DFT results

## (001)-oriented NaCl-type SnSe surface, 11.9 Å thick film
HSE06 results
EA: 3.6 eV
expt.: SnSe (orthorhombic (GeS-type, Pnma)): electron affinity = 4.03 eV ((100) face, photoemission plus optical absorption)

## MoP [P-6m2], (11-20) surface, 9.6 Å film
PBE results
remark: doubtful: it includes the strain energy of another functional's geometry
surface energy per unit area: 2.4 J/m2